{"compound": "MgCuSi", "space_group": "P4/nmm", "method": "PET-OMAD-S (machine-learned potential)", "elastic constant C44 [GPa]": 40.81, "Poisson's ratio (Hill average)": 0.290, "longitudinal speed of sound in a polycrystal [km/s]": 5.669, "transverse speed of sound in a polycrystal [km/s]": 3.082, "elastic Debye temperature [K]": 410.2}
{"compound": "BaSrF2", "space_group": "R-3m", "method": "SOGGA", "elastic constant C44 [GPa]": 16.84, "Poisson's ratio (Hill average)": 0.311, "longitudinal speed of sound in a polycrystal [km/s]": 3.856, "transverse speed of sound in a polycrystal [km/s]": 2.021, "elastic Debye temperature [K]": 223.4}
{"compound": "B2NP", "space_group": "#160", "method": "PBEsol", "elastic constant C44 [GPa]": 180.6, "Poisson's ratio (Hill average)": 0.169, "Vickers hardness (empirical estimate) [GPa]": 28.58, "longitudinal speed of sound in a polycrystal [km/s]": 12.23, "transverse speed of sound in a polycrystal [km/s]": 7.721, "elastic Debye temperature [K]": 1229}
{"compound": "NbMo3 intermetallic", "space_group": "#123", "method": "PET-OMAD-S (machine-learned potential)", "elastic constant C44 [GPa]": 63.21, "Poisson's ratio (Hill average)": 0.344, "longitudinal speed of sound in a polycrystal [km/s]": 5.837, "transverse speed of sound in a polycrystal [km/s]": 2.847, "elastic Debye temperature [K]": 379.5}
{"compound": "Cs3SeO4H", "space_group": "P-43m", "method": "PBEsol", "elastic constant C44 [GPa]": 10.58, "Poisson's ratio (Hill average)": 0.280, "longitudinal speed of sound in a polycrystal [km/s]": 2.901, "transverse speed of sound in a polycrystal [km/s]": 1.602, "elastic Debye temperature [K]": 182.6}
{"compound": "HfZrCB", "space_group": "P4/mmm", "method": "PET-OMAD-S (machine-learned potential)", "elastic constant C44 [GPa]": 90.47, "Poisson's ratio (Hill average)": 0.240, "longitudinal speed of sound in a polycrystal [km/s]": 6.117, "transverse speed of sound in a polycrystal [km/s]": 3.579, "elastic Debye temperature [K]": 500.1}
{"compound": "LaPdZnGa2 intermetallic", "space_group": "#119", "method": "PET-OMat-S (machine-learned potential)", "elastic constant C44 [GPa]": 19.48, "Poisson's ratio (Hill average)": 0.371, "longitudinal speed of sound in a polycrystal [km/s]": 3.860, "transverse speed of sound in a polycrystal [km/s]": 1.748, "elastic Debye temperature [K]": 215.9}
{"compound": "TiCuAl2 intermetallic", "space_group": "#123", "method": "PET-OMAD-S (machine-learned potential)", "elastic constant C44 [GPa]": 81.38, "Poisson's ratio (Hill average)": 0.260, "longitudinal speed of sound in a polycrystal [km/s]": 6.481, "transverse speed of sound in a polycrystal [km/s]": 3.691, "elastic Debye temperature [K]": 502.8}
{"compound": "ordered Sn0.125Si0.875", "space_group": "#146", "method": "r²SCAN", "elastic constant C44 [GPa]": 67.99, "Poisson's ratio (Hill average)": 0.191, "Vickers hardness (empirical estimate) [GPa]": 9.537, "longitudinal speed of sound in a polycrystal [km/s]": 7.056, "transverse speed of sound in a polycrystal [km/s]": 4.362, "elastic Debye temperature [K]": 530.2}
{"compound": "cesium cadmium bismuth chloride (CsCdBiCl6)", "space_group": "#149", "method": "PET-OMAD-S (machine-learned potential)", "elastic constant C44 [GPa]": 5.46, "Poisson's ratio (Hill average)": 0.341, "longitudinal speed of sound in a polycrystal [km/s]": 2.344, "transverse speed of sound in a polycrystal [km/s]": 1.150, "elastic Debye temperature [K]": 117.4}
{"compound": "calcium magnesium palladium germanide (CaMgPd2Ge2)", "space_group": "#164", "method": "PET-OMAD-S (machine-learned potential)", "elastic constant C44 [GPa]": 29.77, "Poisson's ratio (Hill average)": 0.293, "longitudinal speed of sound in a polycrystal [km/s]": 4.569, "transverse speed of sound in a polycrystal [km/s]": 2.471, "elastic Debye temperature [K]": 310.8}
{"compound": "calcium cadmium zinc telluride (CaCd2ZnTe4)", "space_group": "#160", "method": "PET-MAD-S 1.6 (machine-learned potential)", "remark": "doubtful: the cell is unstable against strain in DFT", "elastic constant C44 [GPa]": 3.33, "Poisson's ratio (Hill average)": 0.399}
{"compound": "HgWO4", "space_group": "I41/a", "method": "PBEsol", "elastic constant C44 [GPa]": -3.47}
{"compound": "alpha-cristobalite-like carbon dioxide", "space_group": "#92", "experiment": "CO2 (Pa-3): Poisson's ratio 0.26 (80 K), longitudinal speed of sound 2.9 km/s (80 K, sound velocity measurement by Yamashita and Kato), transverse speed of sound 1.65 km/s (80 K, sound velocity measurement by Yamashita and Kato), Debye temperature 151.8 K (calorimetric, low-temperature limit)", "method": "PET-OMAD-S (machine-learned potential)", "elastic constant C44 [GPa]": 198.1, "highest zone-centre vibration of the computed cell [cm⁻¹]": 1239, "Poisson's ratio (Hill average)": 0.110, "longitudinal speed of sound in a polycrystal [km/s]": 9.960, "transverse speed of sound in a polycrystal [km/s]": 6.595, "elastic Debye temperature [K]": 1096}
{"compound": "LaSH", "space_group": "#187", "method": "PET-OMat-S (machine-learned potential)", "elastic constant C44 [GPa]": 39.53, "Poisson's ratio (Hill average)": 0.238, "longitudinal speed of sound in a polycrystal [km/s]": 5.343, "transverse speed of sound in a polycrystal [km/s]": 3.131, "elastic Debye temperature [K]": 391.5}
{"compound": "distrontium germanide", "space_group": "#225", "method": "r²SCAN", "elastic constant C44 [GPa]": 14.53, "Poisson's ratio (Hill average)": 0.236, "longitudinal speed of sound in a polycrystal [km/s]": 3.892, "transverse speed of sound in a polycrystal [km/s]": 2.288, "elastic Debye temperature [K]": 226.0}